DFT results

With r2SCAN, we obtain for orthorhombic WNiAl (Cmmm, #65) a V/N of 13.5 Å^3/atom.
With r2SCAN, we obtain for orthorhombic Co$_2$Fe$_5$Pd (Imm2, #44) a total magnetic moment per atom of 2.20 μB/atom.
Calculations on Zr3S2Te2Se2 (P1) (P1 order with 40% unlike pairs) with MACE-MPA-0 (machine-learned potential) (remark: doubtful: it includes the strain energy of another functional's geometry) yield a ΔH$_f$ of -1.25 eV per atom.
Calculations on triclinic C$_{14}$H$_{16}$Cl$_2$N$_2$O$_6$ (P$\bar{1}$, #2) (under biaxial strain of -1.2% in the (100) plane) with DD-r²SCANH yield a calculated band gap of 4.09 eV.
Calculations on orthorhombic TiSnO$_4$ (P2$_1$2$_1$2$_1$, #19) with HSE06 yield a calculated direct gap E$_g$,dir of 4.417 eV.
Calculations on cubic Na$_4$Mn$_3$ZnF$_{12}$ (Im$\bar{3}$m, #229) with PBE+U yield a total magnetic moment per atom of 0.25 μB/atom.
With r2SCAN, we obtain for tetragonal La$_2$Ir$_3$NiP$_4$ (P$\bar{4}$m2, #115) ([110]–[001] shear strain: +2.4%) (remark: doubtful: the cells may differ in a second way, such as a distortion that only some of them made, so their differences needn't come from the stated change) a mean distance to the closest neighbouring atom of 2.515 Å, a distance from phosphorus to the closest atom in its first coordination shell of 2.348 Å and a first-shell P bond distance (max.) of 2.540 Å.
Calculations on monoclinic Cs$_2$KHS$_2$O$_8$ (C2/m, #12) with G0W0+BSE yield an E$_B$ of the lowest-lying direct exciton of 1.436 eV and a n at 589 nm including e–h interaction of 1.547.
With HSE06, we obtain for tetragonal bismuth ferrite (P4mm, #99) (+3% uniaxial deformation along [100]) a largest single-site spin moment (m$_{max}$) of 4.086 Bohr magnetons. Experiment gives BiFeO3 (R3c) an ordered moment of 3.9 μB (for Fe, give or take 0.2, including the spin that spreads onto neighbouring oxygen, at 5 K, by inelastic neutron scattering, on a single crystal).
Calculations on rhombohedral InGa$_3$BP$_5$ (R3m, #160) (under biaxial strain of -2.25% in the (11$\bar{2}$0) plane) with HSE06 (remark: doubtful: the cell may not be fully relaxed) yield a calculated band gap of 0.84 eV.
Calculations on SnGe2SiTe8 (P-4) with MACE-MPA-0 (machine-learned potential) yield a second-order elastic constant C$_{44}$ of 10.26 GPa, a VRH Poisson's ratio of 0.310, a longitudinal wave speed c$_L$ in a polycrystal of 2.115 km s⁻¹, a transverse sound velocity v$_t$ of the polycrystalline aggregate of 1.110 km s⁻¹ and a Debye temperature from elastic wave velocities of 111.7 K.
With PBEsol, we obtain for rhombohedral Sn$_5$STe$_4$ (R$\bar{3}$m, #166) a V/N of 29.4 Å^3/atom.
With PET-OMAD-S+D3(BJ) (machine-learned potential), we obtain for monoclinic In$_2$SeS (P2$_1$/m, #11) a ΔH$_f$ of -0.50 eV per atom.
With r2SCAN, we obtain for WRu4NiAl2 (R-3m) (+2.4% biaxial strain in the (10-10) plane) a V/N of 13.9 Å^3/atom.
Calculations on trigonal Ag$_2$ClI (P3m1, #156) with LDA yield an electron band mass of 0.21 m_0.
Calculations on monoclinic La$_4$Pt$_2$Pd$_2$As$_3$P (C2, #5) (+2% equibiaxial strain in (001), other strain components zero) with PBEsol (remark: doubtful) yield an energy relative to the unstrained structure of 15.60 meV atom⁻¹.
With r2SCAN, we obtain for tetragonal Pt$_4$AuNi$_5$ (P4/mmm, #123) (FM) a DOS near E$_F$ (about ±0.4 eV) of 1.043 states/eV per atom, a spin polarization around the Fermi energy of -61.65 % and a largest single-site spin moment (m$_{max}$) of 0.965 Bohr magnetons.
Calculations on monoclinic Sc$_3$Se$_2$S$_2$ (C2/m, #12) (+1% uniaxial deformation along [010]) with r2SCAN yield a DOS near E$_F$ (about ±0.2 eV) of 0.435 states/eV per atom, an energy relative to the unstrained structure of 0.675 meV atom⁻¹ and a uniaxial tensile stress (negative in compression) of 1.021 GPa.
With PBEsol, we obtain for hexagonal PbRuO$_3$ (P6$_3$/mmc, #194) a V/N of 12.4 Å^3/atom.
With r2SCAN, we obtain for orthorhombic Co$_3$Fe$_3$Cu$_2$ (Cmmm, #65) a V/N of 11.4 Å^3/atom.
Calculations on tetragonal Hg$_2$Y$_3$ (P4/mmm, #123) (under 6 GPa) with r2SCAN yield a unit-cell edge length a of 3.583 Å, a cell length c of 19.49 Å, a ρ of 8.862 g cm⁻³, a mean distance to the closest neighbouring atom of 3.158 Å and an average distance from the Hg site to its 8 nearest neighbors of 3.131 Å.
With SCAN, we obtain for rhombohedral Ba$_2$AuS$_2$Br (R$\bar{3}$m, #166) an electron band mass of 0.74 m_0.
With DD-PBE0, we obtain for Ba4SbTe2Cl (I4/mmm) a calculated band gap of 1.34 eV.
Calculations on rhombohedral Bi$_2$Sb$_2$Te$_3$ (R$\bar{3}$m, #166) with rVV10 yield a ΔH$_f$ of -0.09 eV per atom.
Calculations on rhombohedral CaNiF$_6$ (R$\bar{3}$, #148) (under biaxial strain of +2.4% in the (11$\bar{2}$0) plane) with HSE06 yield a calculated direct gap E$_g$,dir of 4.353 eV, an optical transition energy (median) of 6.938 eV, an energy relative to the unstrained structure of 1.794 meV atom⁻¹ and an average in-plane stress (tensile positive) of 1.372 GPa.
Calculations on rhombohedral phosphorus (-3% equibiaxial strain in (0001), other strain components zero) with HSE12s yield a DOS near E$_F$ (about ±0.2 eV) of 0.168 states/eV per atom and a Fermi-surface average of v$_F$ of 7.974 10⁵ m/s.
With r2SCAN, we obtain for tetragonal Sc$_2$AuIn (P4/mmm, #123) a ΔH$_f$ of -0.71 eV per atom.
With LDA, we obtain for hexagonal Li$_2$NbVTe$_4$ (P$\bar{6}$m2, #187) an electron band mass of 1.00 m_0.
Calculations on orthorhombic MnCo$_2$B$_4$ (Immm, #71) with LDA yield a total magnetic moment per atom of 0.20 μB/atom.
With PET-OMAD-S (machine-learned potential), we obtain for cubic NiPt$_3$Si$_8$ (Pm$\bar{3}$m, #221) (under biaxial strain of +1.2% in the (110) plane) a V/N of 15.3 Å^3/atom.
With PBEsol, we obtain for orthorhombic Ga$_6$AlPSb$_6$ (Imm2, #44) (under biaxial strain of -3% in the (001) plane) an energy relative to the unstrained structure of 14.79 meV atom⁻¹ and an average in-plane stress (tensile positive) of -3.021 GPa.
Calculations on monoclinic Y$_3$Co$_2$Sn$_3$ (C2/m, #12) with r2SCAN yield a distance from tin to the closest atom in its first coordination shell of 2.506 Å and a first-shell Sn bond distance (max.) of 3.497 Å.